Simulation summary

We ran r2SCAN+D3(BJ) on the (100) surface of In3Al2PAs4 (space group Imm2) (6.2 Å film) and found that its ionization energy is 5.26 eV. When Pb on the Si site (Pb_Si) in Nb₅Si₃ (space group P6₃/mcm) (substituted fraction x = 1/12) is calculated with r2SCAN+SOC (remark: doubtful: it includes the strain energy of another functional's geometry), the substitution energy is 2.76 eV. We ran DFT (r2SCAN) on Ag on the Ru site (Ag_Ru) (site 3 of 4) in Ru₇Rh₂Pt (space group P6̄m2) (14.3% Ag doping) and found that its DOS within ~0.4 eV of EF is 0.987 states/eV per atom. When a thin film exposing the (101̄0) face of CdO (about 13 Å thick, with sulfur in place of the outermost oxygen) is calculated with HSEsol, the ionization energy is 6.02 eV. When Ba₄AuPSeS (space group Pm) is calculated with PET-OMAD-S (machine-learned potential), the enthalpy of formation is -1.38 eV atom⁻¹. We ran MACE-MPA-0 (machine-learned potential) on Hg (space group P6₃/mmc) and found that its average volume per atom is 30.1 Å³/atom. Experimentally, Hg (P21/c) has a volume of 45.13 Å³/atom (diffraction). We ran DFT (r2SCAN) on Zr on the Ta site (Zr_Ta) (next to 7 Mo and 7 Ta) in Ta₃Mo₂ (space group R3̄m) (substituted fraction x = 1/21) and found that its substitution energy is 0.65 eV. When a neutral Pd-on-Sb antisite defect (Pd_Sb) (8-fold site) in CePdSb₂ (space group P4/nmm) (32-atom supercell, referenced to the pure elements) is calculated with DFT-PBEsol, the formation energy is 0.41 eV. When Rb₂AgBiCl₆(100) surface (space group I4/m) (14.6 Å thick film) is calculated with HISS, the calculated band gap Eg is 3.73 eV. When ZrPtAl (space group P6̄2m) is calculated with DFT-PBEsol, the enthalpy of formation is -1.06 eV atom⁻¹. When Ca₈Mg₂In(100) surface (space group Imm2) (8.2 Å thick film) is calculated with hybrid DFT (HSE06), the E_vac − EF is 3.01 eV. When ZrPt₇Ge₂(100) surface (space group I4/mmm) (6.0 Å thick film) is calculated with hybrid DFT (HSE06), the calculated band gap Eg is 0.00 eV.